Simulation summary

According to MACE-MPA-0 (machine-learned potential), tetragonal Zn2MgS3 in I-4m2 has a cell volume per atom of 21.2 Å³ per atom.

At the DFT (r2SCAN) level, hcp Ag in P63/mmc shows a cell volume per atom of 17.3 Å³ per atom. When it is measured, the volume is 17.81 Å³/atom (diffraction).

According to PET-MAD-S 1.6 (machine-learned potential), Pt8Ge in I4/mmm has a cell volume per atom of 15.3 Å³ per atom.

At the HSE06+D3(BJ) level, monoclinic Sn3S4Te2 in C2/m shows a cell volume per atom of 25.4 Å³ per atom.

At the DFT (PBEsol) level, D019 TiCo3 in P63/mmc shows a cell volume per atom of 11.2 Å³ per atom. As measured, TiCo3 (Pm-3m) has a volume of 11.80 Å³/atom (diffraction).

At the SOGGA level, monoclinic Ag2Au5Pd2 in C2/m shows a cell volume per atom of 16.0 Å³ per atom.

According to DFT (PBEsol), monoclinic Ga3Co2La3 in C2/m has a cell volume per atom of 21.0 Å³ per atom.

According to r2SCAN+D3(BJ), monoclinic ZnY2Si in C2/m has a cell volume per atom of 21.5 Å³ per atom.

According to PET-OMat-S (machine-learned potential), tetragonal GaAuTe2 in I-42d has a cell volume per atom of 31.3 Å³ per atom.

According to DFT (PBEsol), monoclinic PdFeSb4 in P21/c has a cell volume per atom of 21.2 Å³ per atom.

According to DFT (r2SCAN), hexagonal FeZrSb in P63mc has a cell volume per atom of 18.8 Å³ per atom.

At the DFT (r2SCAN) level, hexagonal Cu3Sr in P63/mmc shows a cell volume per atom of 19.7 Å³ per atom.